Computed values

revTPSS run on Zr2InC MAX phase (P63/mmc) (remark: doubtful: it includes the strain energy of another functional's geometry) finished: ΔEf = -0.84 eV per atom
optB86b-vdW run on fcc Cu finished: atomic volume = 11.7 Å³/atom [measured: volume = 11.49 Å³/atom (180 K, diffraction)]
DFT (PBE) run on tetragonal WO3 (P4/ncc, no. 130) finished: lattice constant a = 5.341 angstrom, c-axis lattice parameter = 7.969 angstrom, ρ = 6.775 g/cm³, avg. NN distance rNN = 1.842 angstrom [measured: a = 5.288, c = 7.863 Å (diffraction); WO3 (P21/c): density = 7.13 g/cm³]
MACE-MPA-0 (machine-learned potential) run on Fe (Fm-3m, no. 225) finished: atomic volume = 10.3 Å³/atom [measured: volume = 11.58 Å³/atom (diffraction)]
DFT (PBEsol) run on Pb2Co3Fe3C2 (Pmmm, no. 47), +0.5% equibiaxial strain in (100) finished: atomic volume = 11.6 Å³/atom
LDA (VWN) run on Zr2S3Se, sheet, -0.8% biaxial strain in its plane (remark: doubtful) finished: direction-averaged hole mass mh (harmonic mean) = 1.318 m₀
DFT (PBEsol) run on baddeleyite-type TaNO, under biaxial strain of -4.5% in the (001) plane, other dimensions fixed finished: calculated E_gap = 1.65 eV [measured: unstrained TaNO (P21/c): band gap = 2.5 eV]
HSE06 hybrid DFT run on InSe, sheet finished: calculated E_gap = 2.23 eV
DFT (PBEsol) run on NbW3 (Pm-3m) finished: density of states N(E) averaged over approximately EF ± 0.2 eV = 1.422 states/eV per atom, avg. Fermi velocity vF = 3.509 10⁵ m/s, ħω_p (directional average) = 7.736 eV, direction-averaged ρλ = 4.620 10⁻¹⁶ Ω m²
DFT (PBEsol) run on ordered Hg0.2Mg0.8Te (I-4, no. 82) finished: ΔEf = -0.68 eV per atom
r2SCAN meta-GGA run on Cu2CN2 (I4/mmm, no. 139), -1.5% equibiaxial strain in (100) finished: atomic volume = 12.1 Å³/atom
SevenNet-0 (machine-learned potential) run on InSc2N3 (P-3m1, no. 164) finished: ΔEf = -1.22 eV per atom
DFT-LDA run on YAlSe3 (R-3c) finished: calculated E_gap = 0.65 eV
r²SCAN+rVV10 run on wurtzite InSb (remark: without LO-TO splitting) finished: highest Γ-point phonon frequency = 180 cm^-1 [measured: InSb (F-43m): highest zone-centre phonon = 184.8 cm⁻¹]
PBE+rVV10L run on NbScSr3O7 (I4mm, no. 107) finished: calculated minimum direct band gap = 0.560 eV
DFT (PBE) run on CrWN (P4/nmm, no. 129), +2% axial strain in the [110] direction finished: density of states N(E) averaged over approximately EF ± 0.2 eV = 0.517 states/eV per atom, strain energy = 6.663 meV/atom, uniaxial normal stress (compression negative) = 10.40 GPa
DFT (PBEsol) run on Fe4MnTa (P-6m2, no. 187), in the VMnFe4 lattice (remark: doubtful) finished: calculated E_gap = 0.00 eV
PET-OMat-S (machine-learned potential) run on Zr5HfN6 (P-6m2, no. 187) finished: bulk modulus = 233 GPa
DFT-LDA run on ordered W0.5Mo0.5N (P-6m2, no. 187) finished: atomic volume = 9.8 Å³/atom
DFT (PBEsol) run on sigma-phase AlTa2, +0.5% axial strain in the [110] direction finished: atomic volume = 16.8 Å³/atom
r2SCAN meta-GGA run on NiPdFeMn (P3m1, no. 156) finished: density of states N(E) averaged over approximately EF ± 0.2 eV = 1.239 states/eV per atom, avg. Fermi velocity vF = 2.738 10⁵ m/s
PW91 run on Mo2RbO6 (Fd-3m, no. 227) finished: density of states N(E) averaged over approximately EF ± 0.4 eV = 0.468 states/eV per atom
rev-vdW-DF2 run on FeCl2 (R-3m, no. 166) finished: lattice constant a = 3.471 angstrom, c-axis lattice parameter = 17.54 angstrom, ρ = 3.451 g/cm³, avg. NN distance rNN = 2.449 angstrom, shortest Fe nearest-neighbour distance = 2.449 angstrom, longest Fe bond length in the first coordination shell = 2.449 angstrom [measured: a = 3.593, c = 17.58 Å (lawrencite, 298 K, X-ray diffraction), density = 3.16 g/cm³ (lawrencite, specific gravity)]
rev-vdW-DF2 run on RePdTe4 (P-3m1, no. 164), pressure: 1.5 GPa finished: atomic volume = 24.6 Å³/atom